Simulation summary

21R-carborundum, +2% biaxial strain in the (0001) plane
functional: RPBE
hole mass (harmonic mean over directions): 0.514 m_e
experiment: unstrained SiC (α, hexagonal, P63mc): hole mass = 1 m_e

W2IrCo5 [Amm2]
functional: PBEsol
net magnetic moment: 0.2 μB per atom

MgCdZn2O4 [P3m1]
functional: r2SCAN+D3(BJ)
calculated smallest direct gap: 0.963 eV

Sn3SiC4 [P-43m], +0.75% biaxial strain in the (001) plane
functional: PBEsol
energy relative to the unstrained cell: 1.212 meV/atom
mean in-plane stress, positive in tension: 1.863 GPa

Ag2AuAl [P3m1], at 2.5 GPa
functional: LAK
remark: doubtful
mean Fermi velocity: 12.04 10⁵ m/s

h-boron nitride, +3.6% uniaxial strain along [1-100]
functional: HSE06@PBE
calculated smallest direct gap: 4.670 eV
experiment: BN (hexagonal (layered), P63/mmc): smallest direct gap = 6.42 eV (film, 300 K, photocurrent excitation spectroscopy)

HCrO2 [I4/m]
functional: r2SCAN
density: 3.562 g/cm³
mean distance to the nearest neighbour: 1.435 Å
lattice constant a: 10.28 Å
lattice constant c: 2.999 Å
shortest distance from Cr to another atom: 1.905 Å
experiment: HCrO2 (bracewellite, Pnma): density = 4.47 g/cm³ (single crystal)

Ga2NSb [P3m1]
functional: LDA
remark: doubtful
density of states at the Fermi level: 0.384 states/eV per atom